First-principles data

Calculations on Ag (-1.5% equibiaxial strain in (001)) with DFT-r2SCAN yield a density of states within about 0.2 eV of the Fermi energy of 0.256 states/eV per atom, a ⟨vF⟩ of 14.70 10⁵ m/s, a ħω_p (directional average) of 9.383 eV, a basal-plane Drude plasma energy ħω_p of 9.380 eV, a Drude ħω_p (c-axis component) of 9.390 eV and a direction-averaged resistivity scaling figure of merit (ρ0λ) of 8.439 10⁻¹⁶ Ω m². In experiments on unstrained Ag (Fm-3m), the plasma energy is 9.17 eV (Drude fit to measured dielectric function), the plasma energy is 9.2 eV (Drude fit with constant interband permittivity) and the plasma energy is 9.2 eV (Drude plasma energy).
With MS2, we obtain for B2 NiAl a density of states within about 0.2 eV of the Fermi energy of 0.418 states/eV per atom and a ⟨vF⟩ of 6.929 10⁵ m/s.
With LAK, we obtain for antiperovskite Sc₃AlC (space group Pm-3m) (remark: doubtful) a density of states within about 0.2 eV of the Fermi energy of 0.111 states/eV per atom.
Calculations on VNbCN (space group P3m1) (with the lattice vectors of HfNbCN) with DFT-PBEsol yield a density of states within about 0.2 eV of the Fermi energy of 0.667 states/eV per atom, a ⟨vF⟩ of 3.004 10⁵ m/s, a ħω_p (directional average) of 4.136 eV, a basal-plane Drude plasma energy ħω_p of 4.017 eV, a Drude ħω_p (c-axis component) of 4.362 eV and a direction-averaged resistivity scaling figure of merit (ρ0λ) of 9.725 10⁻¹⁶ Ω m².
Calculations on half-Heusler MgNiSb (space group F-43m) with DFT-PBEsol yield a density of states within about 0.2 eV of the Fermi energy of 0.472 states/eV per atom, a ⟨vF⟩ of 6.857 10⁵ m/s, a Hill shear modulus of 49.34 GPa, an isotropic Young's modulus in the Voigt–Reuss–Hill (VRH) scheme of 125.9 GPa, an elastic constant C11 of 160.3 GPa and an elastic constant C12 of 59.95 GPa.
Calculations on NbP (space group P-6m2) with vdW-DF-C09 yield a density of states within about 0.2 eV of the Fermi energy of 0.266 states/eV per atom and a ⟨vF⟩ of 3.141 10⁵ m/s.
With DFT (LDA), we obtain for WRu2Al (space group Fm-3m) (on the lattice of NbRu2Al) a density of states within about 0.2 eV of the Fermi energy of 1.169 states/eV per atom and a ⟨vF⟩ of 2.390 10⁵ m/s.
Calculations on VSb2 (space group I4/mcm) with DFT-r2SCAN yield a density of states within about 0.2 eV of the Fermi energy of 0.709 states/eV per atom.
Calculations on β-Sn with PW91 yield a density of states within about 0.2 eV of the Fermi energy of 0.501 states/eV per atom and a ⟨vF⟩ of 12.37 10⁵ m/s.
Calculations on B19 MoIr (space group Pmma) with DFT (LDA) yield a density of states within about 0.2 eV of the Fermi energy of 0.660 states/eV per atom and a ⟨vF⟩ of 5.842 10⁵ m/s.
With DFT-PBEsol, we obtain for Al a density of states within about 0.2 eV of the Fermi energy of 0.391 states/eV per atom, a ⟨vF⟩ of 14.95 10⁵ m/s, a Hill shear modulus of 34.63 GPa, an isotropic Young's modulus in the Voigt–Reuss–Hill (VRH) scheme of 91.20 GPa, an elastic constant C11 of 122.0 GPa and an elastic constant C12 of 63.49 GPa. In the lab, it shows a shear modulus of 26 GPa (bulk), a Young's modulus of 70 GPa (thin rod), a C11 of 108 GPa (fcc) and a C12 of 61.3 GPa (cubic, single crystal, 298 K).
With RPBE+SOC, we obtain for L12 ZrAl₃ a density of states within about 0.2 eV of the Fermi energy of 0.450 states/eV per atom.
With DFT-PBEsol, we obtain for delta-TiCu (space group P4/mmm) a density of states within about 0.2 eV of the Fermi energy of 1.153 states/eV per atom, a ⟨vF⟩ of 3.921 10⁵ m/s, a Hill shear modulus of 27.54 GPa, an isotropic Young's modulus in the Voigt–Reuss–Hill (VRH) scheme of 77.53 GPa, an elastic constant C11 of 141.4 GPa and an elastic constant C12 of 139.0 GPa. Measurements on TiCu (amorphous) find a Young's modulus of 98.6 GPa (metallic glass).
Calculations on CuAl (space group P4/mmm) with DFT-PBEsol yield a density of states within about 0.2 eV of the Fermi energy of 0.296 states/eV per atom, a ⟨vF⟩ of 9.166 10⁵ m/s, a ħω_p (directional average) of 7.878 eV, a basal-plane Drude plasma energy ħω_p of 7.342 eV, a Drude ħω_p (c-axis component) of 8.853 eV and a direction-averaged resistivity scaling figure of merit (ρ0λ) of 8.542 10⁻¹⁶ Ω m².
With DFT-PBE, we obtain for maldonite (Au₂Bi) a density of states within about 0.2 eV of the Fermi energy of 0.237 states/eV per atom.
Calculations on alpha-Ti (space group P6₃/mmc) with DFT-PBEsol yield a density of states within about 0.2 eV of the Fermi energy of 1.066 states/eV per atom, a ⟨vF⟩ of 2.748 10⁵ m/s, a Hill shear modulus of 45.26 GPa, an isotropic Young's modulus in the Voigt–Reuss–Hill (VRH) scheme of 120.5 GPa, an elastic constant C11 of 180.0 GPa and an elastic constant C12 of 92.88 GPa. In experiments on Ti (P63/mmc), the shear modulus is 43.8 GPa (293 K), the Young's modulus is 110 GPa (approximate), the C11 is 162.4 GPa (hcp, single crystal, 298 K) and the C12 is 92 GPa (hcp).
Calculations on B2 WMo with DFT-PBE yield a density of states within about 0.2 eV of the Fermi energy of 0.506 states/eV per atom, a ⟨vF⟩ of 6.290 10⁵ m/s, a Hill shear modulus of 137.4 GPa, an isotropic Young's modulus in the Voigt–Reuss–Hill (VRH) scheme of 355.2 GPa, an elastic constant C11 of 502.7 GPa and an elastic constant C12 of 177.4 GPa.
Calculations on Pt (at 1.5 GPa) with DFT-r2SCAN yield a density of states within about 0.2 eV of the Fermi energy of 1.746 states/eV per atom, a ⟨vF⟩ of 4.353 10⁵ m/s, a ħω_p (directional average) of 8.899 eV and a direction-averaged resistivity scaling figure of merit (ρ0λ) of 3.588 10⁻¹⁶ Ω m². Measurements on Pt (Fm-3m) at ambient pressure find a plasma energy of 5.15 eV (Drude fit by eye to infrared optical constants).
Calculations on Ag₂Au (space group R-3m) with DFT-PBEsol yield a density of states within about 0.2 eV of the Fermi energy of 0.270 states/eV per atom, a ⟨vF⟩ of 12.79 10⁵ m/s, a ħω_p (directional average) of 8.479 eV, a basal-plane Drude plasma energy ħω_p of 8.800 eV, a Drude ħω_p (c-axis component) of 7.796 eV and a direction-averaged resistivity scaling figure of merit (ρ0λ) of 9.023 10⁻¹⁶ Ω m².
Calculations on PdCuSnSb (space group P3m1) with DFT-PBE yield a density of states within about 0.2 eV of the Fermi energy of 0.390 states/eV per atom and a ⟨vF⟩ of 8.898 10⁵ m/s.
Calculations on cubic Ti₃Sb with DFT-PBE yield a density of states within about 0.2 eV of the Fermi energy of 1.707 states/eV per atom.
Calculations on TiWVC (space group P6₃mc) with DFT (LDA) yield a density of states within about 0.2 eV of the Fermi energy of 1.064 states/eV per atom.
With DFT-r2SCAN, we obtain for Cu₃Pt (space group Fm-3m) a density of states within about 0.2 eV of the Fermi energy of 0.299 states/eV per atom, a ⟨vF⟩ of 7.969 10⁵ m/s, a ħω_p (directional average) of 6.629 eV and a direction-averaged resistivity scaling figure of merit (ρ0λ) of 9.445 10⁻¹⁶ Ω m².
With optB86b-vdW, we obtain for B2 CoAl (space group Pm-3m) (-2% uniaxial strain along [001]) a density of states within about 0.2 eV of the Fermi energy of 0.429 states/eV per atom, a ħω_p (directional average) of 4.072 eV, a basal-plane Drude plasma energy ħω_p of 4.126 eV, a Drude ħω_p (c-axis component) of 3.962 eV, a direction-averaged resistivity scaling figure of merit (ρ0λ) of 16.38 10⁻¹⁶ Ω m² and a basal-plane ρλ of 15.39 10⁻¹⁶ Ω m².
With PBE+D3(BJ), we obtain for body-centered cubic K (at 1 GPa) a density of states within about 0.2 eV of the Fermi energy of 0.690 states/eV per atom, a ⟨vF⟩ of 8.315 10⁵ m/s, a ħω_p (directional average) of 4.536 eV and a direction-averaged resistivity scaling figure of merit (ρ0λ) of 19.10 10⁻¹⁶ Ω m². When K (Im-3m) at ambient pressure is measured, the plasma energy is 3.84 eV (300 K, extrapolated from infrared, Drude fit from infrared).
With DFT-r2SCAN, we obtain for SrIn₂ (space group P6₃/mmc) a density of states within about 0.2 eV of the Fermi energy of 0.100 states/eV per atom.
With DFT (LDA), we obtain for MoRuNiAl (space group P4mm) a density of states within about 0.2 eV of the Fermi energy of 0.725 states/eV per atom and a ⟨vF⟩ of 3.733 10⁵ m/s.
Calculations on fluorite-type CoSi₂ (space group Fm-3m) (uniaxially strained by -2% along [001]) with DFT-PBEsol yield a density of states within about 0.2 eV of the Fermi energy of 0.338 states/eV per atom, a ⟨vF⟩ of 7.486 10⁵ m/s, a ħω_p (directional average) of 6.483 eV, a basal-plane Drude plasma energy ħω_p of 6.544 eV, a Drude ħω_p (c-axis component) of 6.358 eV and a direction-averaged resistivity scaling figure of merit (ρ0λ) of 9.162 10⁻¹⁶ Ω m². As measured, unstrained CoSi2 (Fm-3m) has a plasma energy of 5.8 eV (optical).
Calculations on MoSi2-type TaNi₂ with DFT-PBE yield a density of states within about 0.2 eV of the Fermi energy of 0.448 states/eV per atom and a ⟨vF⟩ of 4.100 10⁵ m/s.
Calculations on InAuPdAg (space group P3m1) with DFT-r2SCAN yield a density of states within about 0.2 eV of the Fermi energy of 0.285 states/eV per atom, a ⟨vF⟩ of 9.153 10⁵ m/s, a ħω_p (directional average) of 6.243 eV, a basal-plane Drude plasma energy ħω_p of 6.330 eV, a Drude ħω_p (c-axis component) of 6.065 eV and a direction-averaged resistivity scaling figure of merit (ρ0λ) of 13.42 10⁻¹⁶ Ω m².
Calculations on Co₂P (space group Fm-3m) with DFT-PBEsol (remark: doubtful) yield a density of states within about 0.2 eV of the Fermi energy of 0.516 states/eV per atom.
With WC, we obtain for MoSiC₂ (space group R3m) a density of states within about 0.2 eV of the Fermi energy of 0.390 states/eV per atom and a ⟨vF⟩ of 3.086 10⁵ m/s.